{"formula": "1T-PtSe2", "sg": "P-3m1, #164", "case": "-1.2% axial strain in the [1-100] direction", "xc": "LDA", "N(E) within ~0.2 eV of EF [states/eV per atom]": 0.249, "strain energy per atom [meV atom⁻¹]": 1.049, "applied uniaxial stress (σ > 0 for tension) [GPa]": -1.394}
{"formula": "MgZnO2", "sg": "R-3m", "case": "-1% uniaxial strain along [0001]", "xc": "PET-OMAD-S (machine-learned potential)", "V/N [Å³ per atom]": 9.5}
{"formula": "PbMgSSe", "sg": "Pmm2, #25", "xc": "PBE", "V/N [Å³ per atom]": 26.5}
{"formula": "ordered Hg0.5Zn0.5Se", "sg": "P3m1, #156", "xc": "PBEsol", "ρ_calc [g/cm^3]": 6.879, "average nearest-neighbour interatomic distance [Å]": 2.503, "a [Å]": 4.145, "lattice parameter c [Å]": 6.877, "average nearest-neighbor distance at the 4-coordinate Se site [Å]": 2.557}
{"formula": "CaMnFeP2", "sg": "I-4m2, #119", "xc": "PBE", "N(E) within ~0.2 eV of EF [states/eV per atom]": 0.847}
{"formula": "alpha-Ga2O3", "case": "-2% (0001) biaxial strain", "experimental value": "unstrained Ga2O3 (C2/m): volume = 10.44 Å³/atom (273 K, diffraction)", "xc": "PET-OMat-S (machine-learned potential)", "V/N [Å³ per atom]": 9.9}
{"formula": "CuBiS2", "sg": "R-3m, #166", "case": "using the CuBiSe2 cell parameters", "experimental value": "unstrained CuBiS2 (Pnma): band gap = 1.65 eV (approximate value)", "xc": "TPSS", "calculated direct band gap [eV]": 0.937}
{"formula": "B2 CdAu", "experimental value": "a = 3.33 Å (β, cP2); CdAu (trigonal, P31m): density = 14.02 g/cm³ (298 K, X-ray density, X-ray diffraction)", "xc": "PBEsol", "ρ_calc [g/cm^3]": 14.01, "average nearest-neighbour interatomic distance [Å]": 2.877, "a [Å]": 3.322, "average nearest-neighbor distance at the 8-coordinate Cd site [Å]": 2.877}
{"formula": "RhPd", "sg": "P4/mmm", "case": "-1.2% uniaxial strain along [110]", "xc": "PBE", "lowest q = 0 optical phonon frequency ν_opt (minus sign if imaginary) [1/cm]": 160.2}
{"formula": "Ta2O5", "sg": "I4/mmm, #139", "case": "under 10 GPa", "experimental value": "Ta2O5 (phase not stated) at ambient pressure: band gap = 4.2 eV (300 K)", "xc": "HSE06@PBE", "calculated band gap [eV]": 3.67}
{"formula": "In2GaSb3", "sg": "I-4m2, #119", "case": "+3% (001) biaxial strain", "xc": "PBE", "a [Å]": 4.734, "lattice parameter c [Å]": 18.90, "ρ_calc [g/cm^3]": 5.212, "average nearest-neighbour interatomic distance [Å]": 2.825, "shortest In–X distance (X in the first shell) [Å]": 2.879, "distance from In to its farthest first-shell neighbor [Å]": 2.882}
{"formula": "InAlAsBi", "sg": "Pmm2, #25", "xc": "PET-OMat-S (machine-learned potential)", "V/N [Å³ per atom]": 31.3}